DFT results

We ran DFT-r2SCAN on hexagonal CrMoAs₄ (space group P6̄m2) (superlattice with a 1 + 1 repeat) and found that its volume is 18.2 Å³/atom.
When Pb2SeS (space group P4/nmm) (2 + 2 superlattice) is calculated with DFT (LDA), the volume is 25.8 Å³/atom.
When RuWCo2 (space group Pmm2) (3 + 3 superlattice) is calculated with PET-OMat-S (machine-learned potential), the volume is 12.6 Å³/atom.
We ran BLYP on orthorhombic NbPt₂ (space group Immm) and found that its volume is 16.9 Å³/atom. Measurements on it find a volume of 15.60 Å³/atom (diffraction).
When orthorhombic YZrCoNiAl (space group Pmm2) (superlattice with a 1 + 1 repeat) is calculated with DFT-PBEsol, the volume is 16.7 Å³/atom.
When Nb2V2PdIn (space group Cmm2) (2 + 2 superlattice) is calculated with PET-OMAD-S (machine-learned potential), the volume is 15.9 Å³/atom.
When orthorhombic CoNiInBi (space group Pmn2₁) is calculated with vdW-DF-C09, the volume is 17.9 Å³/atom.
When tetragonal ordered Cs₀.₅Rb₀.₅CdSb (space group P4mm) is calculated with PET-OMAD-S (machine-learned potential), the volume is 34.3 Å³/atom.
When orthorhombic MoSi (space group Pnma) is calculated with PET-OMAD-S (machine-learned potential), the volume is 14.7 Å³/atom.
We ran DFT-PBEsol on monoclinic Ag₂ScAlO₄ (space group P2/m) (superlattice with a 3 + 3 repeat) and found that its volume is 12.2 Å³/atom.
We ran DFT-r2SCAN on trigonal Hf₂NiCu₃Ga₂ (space group P3m1) and found that its volume is 14.6 Å³/atom.
We ran LAK on CaPtSi (space group P4/nmm) and found that its volume is 20.7 Å³/atom.